When a neutral Bi vacancy defect (v<sub>Bi</sub>) (7-fold site) in graţianite (Bi<sub>2</sub>MnS<sub>4</sub>) (28-site supercell, all Δμ = 0 relative to the elemental phases) is calculated with PET-OMat-S (machine-learned potential) (remark: not the ground state), the defect formation energy is 1.32 eV.
When W substituting for Ce in ceria (CeO2) [Fm-3m] (1 in 16) is calculated with mTASK, the computed widest gap near the Fermi level is 2.232 eV and the computed gap between filled and empty levels is 0.088 eV. When undoped CeO2 (Fm-3m) is measured, the optical gap is 3.25 eV (from O 2p to Ce 4f states, at an unstated temperature, by diffuse reflectance).